[r²SCAN] BeGeN2 (Pna21): density = 4.93 g/cm³, energy above competing phases = -165 meV/atom, cohesive energy = 5.05 eV/atom
[r²SCAN] Ti3MoAl2 (P-3m1), (11-20) surface: work function = 4.6 eV
[r2SCAN+rVV10] Li2MgSi (P-43m) (remark: with most of the surface rearranged): elongation of the equilibrium shape = 1, flatness of the equilibrium shape = 1, mean surface energy of the equilibrium shape = 0.83 J/m², formation energy of a 5 nm particle = -0.167 eV per atom
[HSE] YCuTe2 (P2/m): computed least direct gap = 1.16 eV, computed band gap with spin-orbit coupling = 0.43 eV; vs measured: YCuTe2 (low-temperature trigonal, P-3m1): band gap = 0.6 eV (ceramic)